PuSbTe in P4/nmm / r2SCAN / V/N: 29.2 Å³/atom
In2BaF8 in C2/m / r2SCAN / V/N: 12.9 Å³/atom
AuRh2Hf in P4/mmm / r2SCAN / V/N: 15.8 Å³/atom
In2Zn2O5 in R3m / r2SCAN / V/N: 12.9 Å³/atom
Tl2AuLa in I4/mmm / r2SCAN / V/N: 26.7 Å³/atom
aluminate sodalite Al6Sr4O12Se / r2SCAN / V/N: 17.6 Å³/atom
CdTl2GeTe4 in I-42m / r²SCAN+rVV10 / V/N: 31.6 Å³/atom [measured: volume 31.08 Å³/atom (175 K, diffraction)]
YScO4 in C2/m / HSE06 / V/N: 11.7 Å³/atom